Calculations on BiCuO2 in No. 166 with MACE-MPA-0 (machine-learned potential) (remark: without LO-TO splitting) yield a highest zone-center phonon frequency of 331 cm-1.
Calculations on anatase-type tin dioxide with rigid-ion Morse (force field) (remark: without LO-TO splitting) yield a highest zone-center phonon frequency of 773 cm-1. In experiments on SnO2 (rutile, P42/mnm), the highest zone-centre phonon is 776 cm⁻¹ (single crystal, B2g, Raman).
Calculations on AlBNP in No. 187 (+4.5% shear strain between [1-100] and [11-20]) with PET-MAD-S 1.6+D3(BJ) (machine-learned potential) (remark: without LO-TO splitting) yield a highest zone-center phonon frequency of 1057 cm-1.
With DFT (LDA), we obtain for zinc oxide (ZnO) (remark: without LO-TO splitting) a highest zone-center phonon frequency of 553 cm-1. In experiments on ZnO (P63mc), the highest zone-centre phonon is 551.7 cm⁻¹ (single crystal, 10 K, inelastic neutron scattering).
With MACE-MPA-0 (machine-learned potential), we obtain for SnGeO2S2 in No. 65 (remark: without LO-TO splitting) a highest zone-center phonon frequency of 529 cm-1.
With DFT-PBE, we obtain for YAlO3 in R32 (remark: without LO-TO splitting) a highest zone-center phonon frequency of 678 cm-1.
Calculations on Cu4BN2Cl in No. 123 with MACE-MPA-0 (machine-learned potential) (remark: without LO-TO splitting) yield a highest zone-center phonon frequency of 1396 cm-1.
With PET-MAD-S 1.6 (machine-learned potential), we obtain for SnPtCdLi in No. 216 (on the lattice of LiMgPtSn) (remark: without LO-TO splitting) a highest zone-center phonon frequency of 327 cm-1.
Calculations on hafnium ditelluride (HfTe2) in No. 164 with PBE+D3(BJ) (remark: without LO-TO splitting) yield a highest zone-center phonon frequency of 186 cm-1.
With PBE+D3(BJ), we obtain for hexagonal mercuric oxide (-0.75% biaxial strain in the (0001) plane) (remark: without LO-TO splitting) a highest zone-center phonon frequency of 551 cm-1.
With PET-OMAD-S (machine-learned potential), we obtain for HfSiCSn in No. 25 (remark: without LO-TO splitting) a highest zone-center phonon frequency of 798 cm-1.
Calculations on AlAgSeS in No. 24 (-3% biaxial strain in the (001) plane) with PBEsol+D3 (remark: without LO-TO splitting) yield a highest zone-center phonon frequency of 451 cm-1.